First-principles data

Task: estimate the r2SCAN result for the (001) orthorhombic SnF2 surface (F termination above Sn, from the bulk band edges).
Answer: ionization energy 5.94 eV

Task: estimate the HSE06 result for the (101) beta-BaZn2P2 surface (a half layer of Ba termination above Zn, from the bulk band edges).
Answer: ionization energy 2.66 eV
As measured, BaZn2P2 (I4/mmm) has an ionisation energy of 4.9 eV (powder, photoelectron yield spectroscopy).

Q: What does HSE06 give for the (10-1) surface of Ba2SrSnSe4 (P2/m) (ending in BaSnSe2 over Se, from the bulk band edges)?
A: The ionization energy is 4.84 eV.

Task: estimate the HSE06 result for the (010) orthorhombic BaGa2O3S surface (Imm2) (2 O termination above 2 Ga, from the bulk band edges).
Answer: ionization energy 7.63 eV

Q: What does HSE06 give for the (011) triclinic Sr2Cr3O8 surface (P-1) (O termination above O and SrCr, from the bulk band edges)?
A: The ionization energy is 5.67 eV.

Q: What does r2SCAN give for the (001) tetragonal ordered Ga0.5Al0.5P surface (P-4m2) (a half layer of Ga termination above P, from the bulk band edges)?
A: The ionization energy is 5.36 eV.

Task: estimate the r2SCAN result for the (100) α-CsHF2 surface (I4/mcm) (F termination above CsH, from the bulk band edges).
Answer: ionization energy 7.89 eV

Q: What does r2SCAN+rVV10 give for the (0001) 3R-GaSe surface (Se termination above Ga, from the bulk band edges)?
A: The ionization energy is 5.26 eV.
Measurements on GaSe (P-6m2) find an ionisation energy of 5.4 eV (ultraviolet photoemission in ultrahigh vacuum).

Q: What does HSE06 give for the (0001) surface of Sc6WO12 (R-3) (ending in 3 O over 3 O and 3 Sc, from the bulk band edges)?
A: The ionization energy is 7.75 eV.

Q: What does r2SCAN+U give for the (110) orthorhombic MnGeO4 surface (Cmmm) (O termination above Ge, from the bulk band edges)?
A: The ionization energy is 8.25 eV.

Q: What does HSE06 give for the (100) tetragonal ordered SrZr0.25Ti0.75O3 surface (P4/mmm) (ZrTi3O8 termination above Sr4O4, from the bulk band edges)?
A: The ionization energy is 7.10 eV.

Task: estimate the r2SCAN+rVV10 result for the (20-1) monoclinic Sb2AsSe2 surface (C2/m) (Sb termination above SbAsSe, from the bulk band edges).
Answer: ionization energy 4.35 eV